Formula	Symmetry	System	Theory	Result	experimental value
tetragonal Lu2Ba2O5	No. 123	-	SCAN+rVV10	electron band mass 0.67 m₀	-
cubic RhAgCaH6	No. 216	ε_[001] = +1.5%, uniaxial	LDA	direction-averaged optical dielectric constant 5.776; static refractive index n(0) averaged over directions 2.403; optical anisotropy Δn (ne − no) 0.011	-
GeSi3	Cmcm	-0.75% biaxial strain in the (001) plane	r²SCAN	elastic strain energy 1.618 meV per atom; half-trace of the in-plane stress tensor (compression negative) -1.601 GPa	-
kesterite ZnCu2GeSe4	-	-	HISS+SOC	theoretical lowest direct bandgap 1.390 eV	band gap 1.38 eV (powder, diffuse reflectance)